Simulation summary

AgMg2InS4 in Cm by r²SCAN => density 3.52 g/cm³, energy above competing phases 37 meV/atom, cohesive energy 3.64 eV/atom
Gd2ICl5 in Pm by HSE => computed band gap 3.53 eV
tetragonal thallium indium selenide (TlIn3Se4) in I422 by r²SCAN => electrons' distance to the next band at their edge 1.88 eV, holes' least distance to the next band, among the states near their edge 1.16 eV, hole mass in the lightest direction 0.36 mₑ, hole mass in the heaviest direction 1.87 mₑ, distance from the holes' edge to the other spin's 0.00 eV, holes' distance to the next band at their edge 1.21 eV
SrB2S4 in R-3 by an estimate of Ce³⁺'s light (r²SCAN+U ΔSCF and a learned potential's force constants, scaled to measurement) => estimated energy of Ce³⁺'s 5d-4f emission 2.67 eV
trigonal hafnium ditelluride (HfTe2) in P-3m1 by vdW-DF3-opt2 => energy of formation -0.81 eV per atom
orthorhombic Th4As3Se in Pmmm by r²SCAN+rVV10 => elongation of the equilibrium shape 1.01, flatness of the equilibrium shape 1.01, mean surface energy of the equilibrium shape 1.042 J/m², formation energy of a 5 nm particle -1.394 eV per atom, sphericity of the equilibrium shape 0.81
antifluorite dimagnesium carbide by HSE => computed band gap 1.40 eV
B2 YAu(211) surface by r²SCAN => work function 3.19 eV
rhombohedral scandium carbide (Sc3C) in R-3m by r²SCAN+rVV10 => bulk modulus 74 GPa
cubic OsGe32Si31 in P-43m by r²SCAN => computed band gap 0.80 eV
rhombohedral zinc iron chromium oxide (Zn2FeCr3O8) in R-3m by r²SCAN+U => largest atomic moment 3.99 μB, magnetisation 0.00 T, lead of parallel spins over the best other order -34 meV per magnetic atom
Hf3TiN4 in R-3m by r²SCAN => shear modulus 175 GPa, Young's modulus 433 GPa
orthorhombic yttrium silicide (Y8Si11) in Imm2 by GGA-PBEsol => energy of formation -0.84 eV per atom
HoVO4 in I41/a by r²SCAN => energy of formation -3.30 eV per atom
defect chalcopyrite cadmium indium telluride by the study of doping limits (r²SCAN+rVV10, against HSE06's band edges) => p-type doping limit above the valence-band top 0.47 eV, n-type doping limit below the conduction-band bottom 0.22 eV
RbAg3Al2 in Cmcm by r²SCAN => shear modulus 24 GPa, Young's modulus 60 GPa
cubic bismuth aluminum oxide (Bi3Al5O12) in Ia-3d, Pb replacing Bi by r²SCAN, against HSE06's band edges => defect's acceptor level, above the valence-band top 1.24 eV, defect's deepest level, from the nearer band edge 1.24 eV
Hf4BN2 in C2/m, (001) surface by r²SCAN (remark: on (001), next to Hf) => barrier to splitting adsorbed NH3 in r2SCAN 0.45 eV, transition-state energy for splitting NH3 in r2SCAN -0.692 eV, energy of NH3's fragments side by side in r2SCAN -3.82 eV
orthorhombic barium yttrium copper selenide (BaYCuSe3) in Cmcm by r²SCAN, of the electrons alone, at long wavelengths => refractive index 2.599, birefringence 0.163
tetragonal LiIr4Al3 intermetallic in I4/mmm, (114) face by r²SCAN => surface energy 2.46 J/m²
Sc3Ir2In3 in P-62m by r²SCAN+rVV10 => elongation of the equilibrium shape 1, flatness of the equilibrium shape 1.04, share of the equilibrium shape on its main form of face 48 %, mean surface energy of the equilibrium shape 1.522 J/m², formation energy of a 5 nm particle -0.518 eV per atom, sphericity of the equilibrium shape 0.96
TlAgTiTe3 in P21/m by r²SCAN+rVV10 => net moment 0.00 μB per atom
cubic ordered V3Ge0.5Si0.5(221) surface in Pm-3 by r²SCAN => work function 4.07 eV
orthorhombic cadmium beryllium oxide (Cd3BeO4) in Pmn2_1 by HSE => volume 13.2 Å³ per atom
monoclinic ZnH2C4O4 in C2/c by HSE => computed band gap 4.69 eV
tetragonal cobalt zinc silicide (Co2ZnSi) in P4/mmm by r²SCAN => largest atomic moment 0.62 μB, magnetisation 0.00 T, size of the spin polarisation at Fermi level 0.00 %, lead of parallel spins over the best other order -13 meV per magnetic atom
hexagonal ReOs intermetallic in P-6m2, (10-10) face by r²SCAN => surface energy 3.41 J/m²
Ba2TiO4 in P21/c by r²SCAN => density 5.16 g/cm³, energy above competing phases -21 meV/atom, cohesive energy 6.16 eV/atom [measured: density 5.3 g/cm³ (pycnometric)]
tetragonal Cr2Ga intermetallic in I4/mmm by r²SCAN => shear modulus 96 GPa, Young's modulus 217 GPa
LiNO3 in R-3c by a fit to the RPA's screening (on r²SCAN's bands) => inverse range of the screening 1.47 Å⁻¹
trigonal SrSiTeO6 in P312 by HSE => energy of formation -2.17 eV per atom
rhombohedral manganese bismuth telluride (Bi2MnTe4) in R-3m by optB88-vdW => energy of formation -0.18 eV per atom